DFT results

NaAsF6 (space group Fm-3m)
functional: r2SCAN+rVV10
atomic volume: 15.7 Å³ per atom

TiTa3Si2 (space group Fmm2)
functional: DFT-r2SCAN
atomic volume: 15.8 Å³ per atom

cubic Cu₈C (space group Fm-3m)
functional: DFT-r2SCAN
atomic volume: 11.2 Å³ per atom

hexagonal SnPdY (space group P-62m)
functional: DFT-r2SCAN
atomic volume: 21.8 Å³ per atom

B2 ScCd (space group Pm-3m), no spin
functional: DFT-r2SCAN
atomic volume: 21.8 Å³ per atom

chalcopyrite CdSiAs₂ (space group I-42d)
functional: r2SCAN+rVV10
atomic volume: 23.7 Å³ per atom

monoclinic Bi₂Si₂O₇ (space group C2/m)
functional: DFT-r2SCAN
atomic volume: 13.9 Å³ per atom

orthorhombic Mo₃W₂Si₃ (space group Ibam)
functional: DFT-r2SCAN
atomic volume: 14.2 Å³ per atom

α-Ta₂SrO₆
functional: DFT-r2SCAN
atomic volume: 13.2 Å³ per atom
measured: volume 13.12 Å³/atom (diffraction)

tetragonal Zn₃Ni₄V (space group I4/mmm)
functional: DFT-r2SCAN
atomic volume: 11.8 Å³ per atom

monoclinic MoTi₇S₂₄ (space group Cm)
functional: r2SCAN+rVV10
atomic volume: 18.5 Å³ per atom

monoclinic LiH₅C₃O₄ (space group P2₁/c)
functional: r2SCAN+rVV10
atomic volume: 8.3 Å³ per atom